Compound & Symmetry & Case & Theory & Remark & Result & experimental value \\
\hline
ScYN2 & P4/mmm, no. 123 & - & r2SCAN0 & - & calculated energy gap 1.93 eV & - \\
Al7P4As2Sb & Cm & - & PBE0 & - & calculated minimum vertical band gap 2.045 eV & - \\
PtAuZn2Ge2 & R3m, no. 160 & - & PET-OMat-S (machine-learned potential) & without LO-TO splitting & highest-frequency Γ mode without LO–TO splitting 166 1/cm & - \\
RuAg & R-3m, no. 166 & lattice fixed to that of CoAg & GGA-PBEsol & - & density of states N(E) averaged over approximately EF ± 0.2 eV 1.127 states/eV per atom; average Fermi velocity 4.187 10⁵ m/s & - \\
TiCr3O6 & R3 & +2% uniaxial strain along [1-100], other dimensions held & GGA-PBEsol & - & magnetic moment 0.20 μB per atom & - \\
Pt5SSe5Te4 & P3m1, no. 156 & biaxial ε∥ = -1%, (0001) plane & PBE+D3(BJ) & - & atomic volume 21.0 Å^3/atom & - \\
KInF4 & I-4m2 & - & LDA & - & calculated energy gap 3.85 eV & - \\
half-Heusler TiPtSn & F-43m, no. 216 & biaxial ε∥ = +3%, (001) plane & GGA-PBE & - & atomic volume 20.7 Å^3/atom & unstrained TiPtSn (F-43m): volume = 19.48 Å³/atom (diffraction) \\